DFT results

According to r2SCAN, SnGe3Se3Te (space group R3m, no. 160) has an electron band mass of 0.24 m₀. At the SevenNet-l3i5 (machine-learned potential) level, Ta2Co2AlSb (space group I-42d) shows a lowest zone-center optical phonon frequency (negative if imaginary) of 71.64 1/cm. At the HSE06 level, V6AlSn (space group Pm-3, no. 200) shows a calculated band gap E_g of 0.00 eV. According to PBEsol, the (010) surface of LaFe2C2 (space group Fddd) (6.4 Å film) has an electron work function of 3.44 eV. According to PET-OMAD-S (machine-learned potential), Si3CSn2 (space group Cm, no. 8) has a shear modulus (VRH average) of 46.14 GPa, a Young's modulus (Voigt–Reuss–Hill average) of 117.5 GPa, an isotropic Poisson ratio (VRH) of 0.273, a polycrystalline longitudinal sound velocity of 5.665 km s⁻¹, a speed of sound (shear waves, polycrystal) of 3.166 km s⁻¹ and an elastic Debye temperature θ_D of 386.2 K. At the HSE06 level, Ir21AlCd2 (space group Immm, no. 71) (remark: doubtful: it includes the strain energy of another functional's geometry) shows a mixing energy relative to Ir7Cd and Ir7Al in the Fm-3m structure of -10.97 meV per atom. At the HSE06 level, Al2InB3P3Sb3 (space group P31m, no. 157) shows a mean atomic volume of 20.0 Å3/atom. At the SCAN level, the (1 1 1) facet of antifluorite dimagnesium carbide (18.8 Å film) (remark: doubtful: it includes the strain energy of another functional's geometry) shows an E_surf of 1.00 J m-2. According to r2SCAN, S substituting for O (site 1 of 3) in Ba2Hf3O8 (space group C2/m) (1 in 16) has a substitution energy E_sub of 2.85 eV. At the HSE06 level, neutral antisite boron on the iron sublattice in FeAl2B2 (space group P4/mbm, no. 127) (40-atom cell, from the pure elements) (remark: doubtful: it includes the strain energy of another functional's geometry) shows a formation energy E_f of 1.91 eV. According to mBEEF, silicon at the phosphorus position (site 2 of 2) in RbP2H3O6 (space group P-1, no. 2) (1 in 4) (remark: doubtful: it includes the strain energy of another functional's geometry) has a substitution energy E_sub of 1.03 eV. At the LDA level, a neutral vacancy on the aluminum sublattice (site 2 of 2) in Ti8Al4C3N (space group P2/m, no. 10) (32-atom cell, from the pure elements) (remark: doubtful: it includes the strain energy of another functional's geometry) shows a formation energy E_f of 3.24 eV. At the PET-OMAD-S (machine-learned potential) level, Ta2RuN3 (space group P-62m, no. 189) shows a lowest zone-center optical phonon frequency (negative if imaginary) of 74.48 1/cm. At the PBEsol level, LaCrFeP2 (space group I-4m2) shows a DOS within ~0.4 eV of E_F of 0.775 states/eV per atom, a spin polarization ratio near the Fermi energy of -13.99 % and a maximum site-projected spin moment of 1.438 μB. At the optPBE-vdW level, a neutral vacancy on the gold sublattice (9-fold site) in Au2Al (space group Cmc21, no. 36) (36-atom cell, Al-rich) (remark: doubtful: it includes the strain energy of another functional's geometry) shows a formation energy E_f of -0.23 eV. At the EAM (force field) level, the (1 0 0) facet of Fe4Pd4Ni5 (space group I4/m, no. 87) (9.4 Å film) shows an E_surf of 1.74 J m-2. According to HSE06, the (11-20) facet of AgCuF6 (space group R-3, no. 148) (7.9 Å film) has a calculated minimum direct band gap of 1.321 eV and a maximum site-projected spin moment of 0.066 μB. At the r²SCAN+rVV10 level, a neutral vacancy on the silver sublattice in NiAgAl3 (space group P3m1, no. 156) (45-atom cell, from the pure elements) shows a formation energy E_f of 0.57 eV. According to r²SCAN+rVV10, the (0 0 1) facet of CoNi (space group Pnma, no. 62) (9.9 Å film) has an electron work function of 4.55 eV. At the r²SCAN+D3(BJ)+SOC level, the (0 0 1) facet of SrPtGe (space group P213, no. 198) (13.2 Å film) shows a DOS within ~0.2 eV of E_F of 0.371 states/eV per atom. At the PBEsol level, the (1 1 0) facet of Ti2NbCo (space group P4/mmm, no. 123) (4.2 Å film) shows an electron work function of 4.19 eV. According to MACE-MPA-0 (machine-learned potential), ErV2Ga4 (space group I4/mmm, no. 139) has a mean atomic volume of 16.1 Å3/atom. Measurements on it find a volume of 16.22 Å³/atom (diffraction). At the r2SCAN level, the (010) surface of Ta5Co (space group Cmmm) (19.9 Å film) shows a calculated band gap E_g of 0.00 eV. At the r2SCAN level, SrZnO2 (space group Pna21) shows a lattice parameter a of 6.274 Å, a unit-cell edge length b of 7.216 Å and a c of 5.543 Å. At the HISS level, nitrogen at the oxygen position (next to 2 Ge) in melilite-type Ba2CuGe2O7 (1 in 28) (remark: doubtful) shows a calculated largest eigenvalue gap in the neighborhood of the Fermi level of 2.836 eV. At the r2SCAN level, the (1 0 1) facet of BaMg2Bi2 (space group I4/mmm, no. 139) (17.6 Å film) shows a CBM depth below vacuum of 3.66 eV. According to PBEsol, NbMo6 (space group R-3, no. 148) has a K_0 of 266 GPa. At the r2SCAN level, mercury at the silver position (site 4 of 6) in AuAg3In2 (space group P3m1, no. 156) (1 in 24) shows a DOS within ~0.4 eV of E_F of 0.316 states/eV per atom. At the HSE06 level, Cs2Rb2HgBi2 (space group R-3m, no. 166) shows a calculated largest eigenvalue gap in the neighborhood of the Fermi level of 0.841 eV and a calculated energy gap between occupied and unoccupied states of 0.841 eV. According to r²SCAN+D3(BJ), a neutral vacancy on the carbon sublattice in Sc8C3NS3 (space group R-3m, no. 166) (30-atom cell, from the pure elements) has a formation energy E_f of 2.45 eV. According to PET-OMat-S (machine-learned potential), CrCdO6I (space group P312, no. 149) (remark: not the ground state) has a mean atomic volume of 12.7 Å3/atom. According to PBEsol, a neutral vacancy on the tantalum sublattice in TaIr2Ga (space group P4/mmm, no. 123) (32-atom cell, from the pure elements) has a formation energy E_f of 3.60 eV.